{"compound": "BaNa2Y", "space_group": "P4/mmm", "method": "r²SCAN", "remark": "without LO-TO splitting", "highest zone-center phonon frequency [cm-1]": 145}
{"compound": "tetragonal RuMo5Al2", "space_group": "P-4m2", "method": "PBEsol", "density of states within about 0.2 eV of the Fermi level [states/eV per atom]": 0.587, "shear modulus (Hill average) [GPa]": 125.0, "Young's modulus (Hill average) [GPa]": 320.0, "elastic constant C11 [GPa]": 453.4, "elastic constant C12 [GPa]": 141.0, "elastic constant C13 [GPa]": 130.6}
{"compound": "InScAl3N5", "space_group": "R3m", "system": "+2.4% uniaxial strain along [0001], other dimensions held", "method": "HSE12", "calculated smallest direct gap [eV]": 2.927, "energy relative to the unstrained cell [meV/atom]": 8.317, "uniaxial stress, positive in tension [GPa]": 9.059}
{"compound": "orthorhombic BaAg2AlS4", "space_group": "I222", "method": "PET-OMAD-S (machine-learned potential)", "shear modulus (Hill average) [GPa]": 24.47, "Young's modulus (Hill average) [GPa]": 64.02, "Poisson's ratio (Hill average)": 0.308, "longitudinal speed of sound in a polycrystal [km/s]": 4.300, "transverse speed of sound in a polycrystal [km/s]": 2.264, "elastic Debye temperature [K]": 268.6}
{"compound": "monoclinic Y2In2Se3S3", "space_group": "Cm", "method": "r²SCAN+D3(BJ)", "mean electron effective mass [m_e]": 0.22}
{"compound": "trigonal TiSb2Rh9", "space_group": "P-3m1", "method": "r²SCAN+SOC", "calculated band gap [eV]": 0.00}
{"compound": "CdHgS2", "space_group": "P3m1", "system": "+2.4% biaxial strain in the (0001) plane, other dimensions held", "method": "LDA", "energy relative to the unstrained cell [meV/atom]": 11.80, "mean in-plane stress, positive in tension [GPa]": 3.289}
{"compound": "tetragonal Zn2GeO4", "space_group": "I-42m", "system": "cell parameters taken from Zn2SiO4", "method": "HLE17", "calculated smallest direct gap [eV]": 3.742, "measured": "unstrained Zn2GeO4 (R-3): band gap = 4.4 eV (powder, diffuse reflectance)"}
{"compound": "rhombohedral CdCN2", "space_group": "R-3m", "method": "r²SCAN", "volume [Å³/atom]": 13.3, "measured": "volume = 13.10 Å³/atom (diffraction)"}
{"compound": "Rb2AgRhH6", "space_group": "P-3m1", "system": "-3% biaxial strain in the (0001) plane", "method": "r²SCAN", "remark": "without LO-TO splitting", "highest zone-center phonon frequency [cm-1]": 1841}
{"compound": "triclinic CuHg2GaTeS3", "space_group": "P1", "method": "PBEsol", "formation energy [eV/atom]": -0.33}
{"compound": "hexagonal V5WN6", "space_group": "P-62m", "method": "SCAN+rVV10", "remark": "doubtful: it includes the strain energy of another functional's geometry", "energy of mixing from WN and VN in the P-6m2 structure [meV/atom]": -68.59}
{"compound": "triclinic Hg2SbI2", "space_group": "P-1", "method": "rVV10", "formation energy [eV/atom]": -0.39}
{"compound": "LiBaGaBi2", "space_group": "I-4m2", "method": "PBEsol", "volume [Å³/atom]": 29.1}
{"compound": "cubic MgCu4Al", "space_group": "F-43m", "system": "cell parameters taken from MgCu4In", "method": "r²SCAN+SOC", "calculated band gap [eV]": 0.00}
{"compound": "tetragonal ZnPbP2", "space_group": "I-42d", "system": "(001)-plane biaxial strain: +1%", "method": "HSE06", "calculated band gap [eV]": 0.51}
{"compound": "tetragonal NbAg4", "space_group": "I4/m", "system": "(001)-plane biaxial strain: -3%", "method": "BEEF-vdW", "lowest optical phonon at the zone centre (negative if imaginary) [cm⁻¹]": 110.3}
{"compound": "In4NAs2P", "space_group": "P3m1", "method": "PBEsol", "formation energy [eV/atom]": 0.01}
{"compound": "rhombohedral MgTi2C", "space_group": "R3m", "method": "r²SCAN", "density of states within about 0.2 eV of the Fermi level [states/eV per atom]": 0.637, "mean Fermi velocity [10⁵ m/s]": 3.064}
{"compound": "3R-ZrCl2", "space_group": "R3m", "method": "BEEF-vdW", "volume [Å³/atom]": 22.9, "measured": "volume = 21.33 Å³/atom (diffraction)"}
{"compound": "tetragonal TiCd2Sn", "space_group": "P4/mmm", "method": "HSE06", "density of states within about 0.2 eV of the Fermi level [states/eV per atom]": 0.323, "mean Fermi velocity [10⁵ m/s]": 6.339, "shear modulus (Hill average) [GPa]": 40.00, "Young's modulus (Hill average) [GPa]": 103.8, "elastic constant C11 [GPa]": 146.9, "elastic constant C12 [GPa]": 63.97}
{"compound": "hexagonal RbAcTe2", "space_group": "P63/mmc", "method": "r²SCAN+D4+SOC", "formation energy [eV/atom]": -1.75}
{"compound": "tetragonal YAg2", "space_group": "I4/mmm", "method": "optB88-vdW", "remark": "without LO-TO splitting", "highest zone-center phonon frequency [cm-1]": 165}
{"compound": "orthorhombic O", "space_group": "Cmcm", "system": "at a pressure of 1.5 GPa", "method": "r²SCAN+D3(BJ)", "remark": "doubtful", "lattice constant a [Å]": 7.246, "lattice constant b [Å]": 3.960, "mean distance to the nearest neighbour [Å]": 1.203, "shortest distance from O to its first shell of neighbours [Å]": 1.203, "longest distance from O to its first shell of neighbours [Å]": 1.203, "change in volume [%]": -7.501}